Simulation summary

* BaSnAs2O6 (R-3m): HSE06 calculated least direct gap 4.49 eV
* C49 HfSi2 (Cmcm), (130) surface: PBE surface energy 1.5 J/m²
* Cs2 O3 Sn2 (I2$_1$3), H interstitial: r²SCAN, against HSE06's band edges defect's donor level, below the conduction-band bottom 0.99 eV, interstitial hydrogen's acceptor level above the valence-band top 1.22 eV, defect's deepest level, from the nearer band edge 0.99 eV
* Cu1 Ga3 Lu1 (Cccm): r²SCAN volume 17 Å³ per atom
* ThAl4 (Imma): BEEF-vdW density 5.53 g/cm³, states at Fermi level 0.61 per eV per atom
* Ba2 H6 Li1 Na1 (Fm-3m): an optimally tuned hybrid (PBE-based, with a spin-orbit correction) calculated excess of the least direct gap over the band gap, by the optimally tuned hybrid 0.00 eV
* Tl displaced from its lattice site in InAs: VASP (LDA) displacement threshold 8.58 eV, least electron energy that displaces 527 keV, barrier against return 0.449 eV, pair's relaxation volume -13.3 Å³
* AcGaGe (P3m1): r²SCAN density 7.91 g/cm³, cohesive energy 4.20 eV/atom, states at Fermi level 0.169 per eV per atom
* (10-14) calcite-type InBO$_3$ surface, against: CdTe: band alignment (HSE06, as a correction to r²SCAN+rVV10) barrier for electrons from CdTe by HSE06 0.37 eV, barrier for holes from CdTe by HSE06 2.73 eV, limiting barrier from CdTe by HSE06 0.37 eV
* Ir2ZnB2 (I4/mmm): PBE volume 11 Å³ per atom; vs measured: volume = 11.08 Å³/atom (diffraction)
* Mg2 N2 Sr1 (P-3m1), start: r²SCAN: G0W0@r²SCAN least direct gap by G0W0 from r2SCAN 3.35 eV, excess of the least direct gap over the band gap by G0W0 from r2SCAN 0.00 eV
* Cd3 Ni2 Tb3 (Amm2): r²SCAN density 8.88 g/cm³, energy above competing phases 33 meV/atom, states at Fermi level 0.68 per eV per atom
* Si: silicon with 1 Ge and 1 P added, and 3 Si removed, in charge state −2, structure 178ebb: our DFT code (PBEsol) energy from the start -0.28 eV
* dimer structure with H$_2$N–Si–CH$_2$–Si(CH$_2$)–H bonding: PBE strain and crowding energy 1.86 eV per dimer
* Ba1 Pb2 S12 Tm6 (P-6): r²SCAN mean surface energy of the equilibrium shape 0.58 J/m², share of the equilibrium shape on its main form of face 41 %, flatness of the equilibrium shape 1, elongation of the equilibrium shape 1.38, sphericity of the equilibrium shape 0.93, formation energy of a 5 nm particle -1.960 eV per atom
* LiGaSnO4 (P4122): r²SCAN+rVV10 electron effective mass 0.33 electron masses
* In2 Li2 O5 Zn1 (Cm): r²SCAN magnetic moment 0.0 μB per atom
* tetragonal AgInSe$_2$: r²SCAN+rVV10 formation energy -0.5 eV per atom; vs measured: formation enthalpy = -241.8 kJ/mol
* Bi1 O2 Tl1 (I-4m2): HSE06 calculated band gap 1.1 eV
* Au1 Ga1 (Pnma): r²SCAN magnetic moment 0.0 μB per atom
* Cl1 Hf1 (R-3m): r²SCAN+rVV10 calculated band gap 0.0 eV
* SiO2: α-quartz with 1 N, 2 Na and 2 H added, and 1 O removed, in charge state +1, structure 4c7ce9: our DFT code (PBEsol) energy from the start -2.43 eV
* 10^20.56 cm⁻³ Be-doped GaSb from growth at 700 °C and anion share 0.9: HSE (33% exact exchange) defect energies in mass action (remark: in holes, at the solubility limit) log10 of the doping limit per cm³ 20.22
* AgPb4O4Cl (P4/n): HSE06 calculated least direct gap 3.42 eV